Simulation summary

crystal, space group, case, method, result, measured
GeGa2Te4, I-4m2, -, RPBE, density of states within about 0.2 eV of the Fermi level 0.591 states/eV per atom, -
TaPt₃, No. 59, -3% biaxial strain parallel to (001), r2SCAN, volume 15.2 Å³/atom, unstrained TaPt3 (Pmmn): volume = 15.39 Å³/atom (diffraction)
KCu₂NbSe₄, No. 40, -, MACE-MPA-0 (machine-learned potential), volume 27.6 Å³/atom, volume = 25.42 Å³/atom (diffraction)
AlInGa₂S₆, No. 146, uniaxial [11-20] strain of +1.5%, SevenNet-l3i5+D3(BJ) (machine-learned potential), "energy relative to the unstrained cell 1.114 meV/atom; uniaxial stress, positive in tension 1.266 GPa", -
SnGe, I-4m2, -, GFN1-xTB (tight binding), volume 20.0 Å³/atom, -
SrCaRu₂O₆, No. 44, uniaxial [100] strain of +0.75%, r2SCAN, volume 11.9 Å³/atom, -
NiAg₇, No. 65, -, WC, density of states within about 0.2 eV of the Fermi level 0.382 states/eV per atom, -
LuTaO₄, No. 13, -3% biaxial strain parallel to (001), PBE, theoretical band gap 4.27 eV, -